Computed values

rhombohedral Mg1 O2 Zn1 in R-3m / PBE+D3(BJ) / calculated energy band gap: 2.48 eV; vs experiment: Mg0.5Zn0.5O (alloy): band gap = 4.5 eV (film)
tetragonal Gd1 Na1 O2 in I41/amd, +3% (001) biaxial strain / r2SCAN0 / calculated energy band gap: 6.13 eV
Ge2 Se1 Te1, atomically thin sheet / GLLB-SC / calculated energy band gap: 1.08 eV
tetragonal Co1 Cu1 Nb2 in P4/mmm / PBEsol / calculated energy band gap: 0.00 eV
PbSb2Te4 in R-3m, +3% biaxial strain in the (0001) plane / PBEsol0 / calculated energy band gap: 0.83 eV
rhombohedral S1 Se1 Zn2 in R3m / HSE06@PBE / calculated energy band gap: 2.58 eV
zinc-blende ZnS in F-43m / GW (G₀W₀@PBEsol) / calculated energy band gap: 3.34 eV; vs experiment: band gap = 3.68 eV (cubic, 298 K)
monoclinic Ca1 Na2 S4 Zr1 in Pc / HSE06 / calculated energy band gap: 2.73 eV
rhombohedral InSe / LDA (remark: doubtful: the gap is so narrow that the bands may be crossed or inverted) / calculated energy band gap: 0.10 eV; vs experiment: band gap = 1.35 eV (layered bulk crystal, polytype not specified, optical transmission)
Sn3Si2GeO12 in P2, at 2.5 GPa / HSE06@PBE / calculated energy band gap: 3.70 eV
tetragonal Fe1 Mn2 Ni1 in P4/mmm / PBEsol / calculated energy band gap: 0.00 eV
trigonal La1 O3 Y1 in P-3m1, [11-20], [1-100] shear strain component = +3.38% / rev-vdW-DF2 / calculated energy band gap: 3.49 eV